First-principles data

[r2SCAN+rVV10] KAg2AsO4 (I-42m): volume = 14.9 Å³/atom; vs experiment: volume 15.42 Å³/atom (293 K, diffraction)
[Boltzmann equation in r2SCAN] ScAlO3 (P63cm): share of the lattice thermal conductivity that is tunnelling between modes in r2SCAN at 300 K = 5.71 %, ratio of the best direction's lattice thermal conductivity to the worst's at 300 K by the Boltzmann equation in r2SCAN = 1.05, lattice thermal conductivity in its worst direction at 300 K by the Boltzmann equation in r2SCAN = 17.29 W/(m K), mean width of the phonons, as a share of their frequency, in r2SCAN at 300 K = 1.3 %, mean lattice thermal conductivity at 300 K by the Boltzmann equation in r2SCAN = 17.55 W/(m K)